{"compound": "CsNa₃F₄", "space_group": "Pm3̄m", "method": "PBE", "remark": "doubtful: the cell and its end members may not have kept one structure", "energy of mixing from CsF and NaF in the Fm-3m structure [meV/atom]": 230.3}
{"compound": "TiCuAl", "space_group": "I4mm", "method": "PBEsol", "volume [Å³/atom]": 14.1}
{"compound": "ZnInAlO₄", "space_group": "R3m", "method": "RPBE", "computed band gap [eV]": 1.84}
{"compound": "BaSe₃", "space_group": "P4̄2₁m", "method": "LDA", "hole mass (harmonic mean over directions) [m_e]": 0.665}
{"compound": "PtPb", "space_group": "P6₃/mmc", "method": "PBEsol", "density of states within about 0.2 eV of the Fermi level [states/eV per atom]": 0.487, "mean Fermi velocity [10⁵ m/s]": 7.935, "shear modulus (Hill average) [GPa]": 35.06, "Young's modulus (Hill average) [GPa]": 95.24, "elastic constant C11 [GPa]": 139.3, "elastic constant C12 [GPa]": 96.02}
{"compound": "3C-SiC", "space_group": "F4̄3m", "system": "at 8 gigapascals", "experimental value": "SiC (F-43m) at ambient pressure: volume 10.35 Å³/atom (diffraction)", "method": "PET-OMAD-S (machine-learned potential)", "volume [Å³/atom]": 10.0}
{"compound": "rhombohedral NaN₃", "experimental value": "NaN3 (C2/m): bulk modulus 17.56 GPa (equation of state)", "method": "SevenNet-0 (machine-learned potential)", "bulk modulus [GPa]": 27}
{"compound": "antifluorite Rb₂S", "space_group": "Fm3̄m", "system": "at 4 gigapascals", "experimental value": "Rb2S (Fm-3m) at ambient pressure: volume 37.31 Å³/atom (diffraction)", "method": "r²SCAN", "volume [Å³/atom]": 33.4}
{"compound": "Heusler ZrAu₂In", "space_group": "Fm3̄m", "method": "PET-OMAD-S (machine-learned potential)", "bulk modulus [GPa]": 129}
{"compound": "SiO₂", "space_group": "Cc", "experimental value": "SiO2 (α-quartz, P3121): band gap 8.9 eV", "method": "HSE06@PBE", "computed band gap [eV]": 7.53}
{"compound": "WC-type MoP", "system": "at 8 gigapascals", "experimental value": "MoP (hexagonal WC-type, P-6m2) at ambient pressure: Debye temperature 573 K (single crystal, calorimetric, specific heat)", "method": "PET-OMAD-S (machine-learned potential)", "elastic constant C44 [GPa]": 187.6, "Poisson's ratio (Hill average)": 0.287, "longitudinal speed of sound in a polycrystal [km/s]": 7.407, "transverse speed of sound in a polycrystal [km/s]": 4.047, "elastic Debye temperature [K]": 563.0}
{"compound": "MgHgS₂", "space_group": "P4̄m2", "system": "[001] axis strained uniaxially by -2%", "method": "PBE+D3(BJ)", "mean electron effective mass [m_e]": 0.15}